Within an optimally tuned hybrid with spin-orbit coupling, InSb<sub>2</sub>Se<sub>4</sub>Br [No. 12] (at the r2SCAN+rVV10 geometry) is found to have a theoretical smallest valence-to-conduction band separation at the same k-point of 1.60 eV. Measurements on it find a band gap of 1.35 eV (UV-vis diffuse reflectance).

Within QSGW, LiInS2 [Pna21] (on the r2SCAN structure) is found to have a theoretical smallest valence-to-conduction band separation at the same k-point of 4.49 eV. In experiments on it, the band gap is 3.57 eV (orthorhombic, direct).

Within CAM-B3LYP, Ba3V2O8 [R-3m] (on the r2SCAN structure) is found to have a theoretical smallest valence-to-conduction band separation at the same k-point of 8.79 eV. Experimentally, it has a band gap of 3.57 eV (powder, UV-vis diffuse reflectance).

K<sub>3</sub>GdF<sub>6</sub> [No. 14] was studied in vdW-DF3-opt2, where its theoretical smallest valence-to-conduction band separation at the same k-point equals 5.39 eV.

Hg<sub>3</sub>Se<sub>2</sub>Br<sub>2</sub> [No. 12] was studied in B3LYP (remark: it relaxed far from the starting structure), where its theoretical smallest valence-to-conduction band separation at the same k-point equals 2.82 eV. Experiment gives it a band gap of 2.22 eV (direct).

HgIn2Te4 [I-42m] (on the r2SCAN+rVV10 structure) was studied in G0W0@HSE06, where its theoretical smallest valence-to-conduction band separation at the same k-point equals 1.46 eV. Measurements on it find a band gap of 0.9 eV (defect stannite, single crystal, 300 K, direct, E perpendicular to c, electroreflectance).

CaTiSiO5 [C2/c] was studied in PBE, where its theoretical smallest valence-to-conduction band separation at the same k-point equals 3.09 eV.

Th<sub>2</sub>Se<sub>5</sub> [No. 60] was studied in HSEsol, where its theoretical smallest valence-to-conduction band separation at the same k-point equals 1.46 eV.

Within B3LYP, RbAuI<sub>3</sub> [No. 12] (at the r2SCAN+rVV10 geometry) (remark: it relaxed far from the starting structure) is found to have a theoretical smallest valence-to-conduction band separation at the same k-point of 1.29 eV.

BiTeCl [No. 186] (at the r2SCAN+rVV10 geometry) was studied in DD-r2SCANH with spin-orbit coupling, where its theoretical smallest valence-to-conduction band separation at the same k-point equals 1.03 eV. As measured, it has a band gap of 0.7 eV (polar hexagonal layered, optical spectroscopy).

Within CAM-B3LYP, tetragonal CsPb<sub>2</sub>Br<sub>5</sub> [No. 140] (at the r2SCAN+rVV10 geometry) is found to have a theoretical smallest valence-to-conduction band separation at the same k-point of 6.77 eV.

Within B3LYP, helvine (Be<sub>3</sub>Mn<sub>4</sub>Si<sub>3</sub>O<sub>12</sub>S) is found to have a theoretical smallest valence-to-conduction band separation at the same k-point of 5.02 eV.

CsCuS<sub>6</sub> [No. 2] (at the r2SCAN+rVV10 geometry) was studied in DD-RSH-CAM with spin-orbit coupling, where its theoretical smallest valence-to-conduction band separation at the same k-point equals 2.84 eV. Experimentally, CsCuS6 (P-1) has a band gap of 2.2 eV.

Pb2V2O5(SeO3)2 [P-1] was studied in vdW-DF2, where its theoretical smallest valence-to-conduction band separation at the same k-point equals 2.45 eV.

Within PBE0, CoGa2O4 [Imma] is found to have a theoretical smallest valence-to-conduction band separation at the same k-point of 3.36 eV.

Within r²SCAN, GaBr<sub>3</sub> [No. 14] is found to have a theoretical smallest valence-to-conduction band separation at the same k-point of 3.84 eV.

Ca<sub>3</sub>WO<sub>6</sub> [No. 14] was studied in PBE0, where its theoretical smallest valence-to-conduction band separation at the same k-point equals 5.73 eV.

cotunnite-type PbBr2 [Pnma] was studied in HSEsol, where its theoretical smallest valence-to-conduction band separation at the same k-point equals 4.09 eV. In experiments on it, the band gap is 4.23 eV (from exciton spectrum).

Within evGW0, triclinic TlSbS<sub>2</sub> (at the r2SCAN+rVV10 geometry) is found to have a theoretical smallest valence-to-conduction band separation at the same k-point of 2.27 eV. In experiments on it, the smallest direct gap is 1.69 eV (300 K, reflectivity).

Within TASK, K<sub>2</sub>Sn<sub>2</sub>S<sub>5</sub> [No. 15] (at the r2SCAN+rVV10 geometry) is found to have a theoretical smallest valence-to-conduction band separation at the same k-point of 2.53 eV.

GaMo4S8 [F-43m] (on the r2SCAN structure) was studied in G0W0@HSE06, where its theoretical smallest valence-to-conduction band separation at the same k-point equals 0.90 eV.

K<sub>2</sub>Mn(SO<sub>4</sub>)<sub>2</sub>·2H<sub>2</sub>O [No. 2] was studied in rVV10, where its theoretical smallest valence-to-conduction band separation at the same k-point equals 2.35 eV.

Within B3LYP, In2BP3O12 [P63/m] is found to have a theoretical smallest valence-to-conduction band separation at the same k-point of 6.10 eV.

Within vdW-DF2, C [No. 227] is found to have a theoretical smallest valence-to-conduction band separation at the same k-point of 5.74 eV. Experimentally, it has a smallest direct gap of 7.3 eV (diamond, 298 K).